compound & symmetry & case & theory & calculated E$_{gap}$ [eV] & experimental value \\
\hline
LaLuY$_2$O$_6$ & Cm & (0 1 0) surface, 5.5 Å thick layer & r²SCAN & 2.84 & - \\
Ga$_2$TeSe & R3m & two-dimensional crystal, thickness of 2 layers & HSE06@PBE & 1.58 & GaTe0.5Se0.5 (alloy, monoclinic, C2/m): band gap = 1.8 eV (nanostructure, photoluminescence) \\
TaNb3N4 & P-6m2 & (11-20) surface, 5.9 Å film & r²SCAN & 0.00 & - \\
InGaAlAs$_3$ & P3m1 & (11$\bar{2}$0) surface, 8.2 Å thick layer & PBE+D3(BJ) & 1.09 & - \\
Cd$_2$AsCl & P3m1 & (11$\bar{2}$0) surface, 4.5 Å thick layer & HSE06 & 2.50 & - \\
W$_2$MoSi$_6$ & Fmmm & (1 0 0) surface, 6.8 Å thick layer & WC & 0.00 & - \\
Mn$_2$RuPtP$_2$ & Pmn2$_1$ & (1 0 0) surface, 5.4 Å thick layer & r²SCAN & 0.00 & - \\
wurtzite CdTe & P63mc & (11-20) surface, 13.8 Å film & LDA & 1.20 & CdTe (P63mc): band gap = 1.47 eV (film, UV-Vis absorption) \\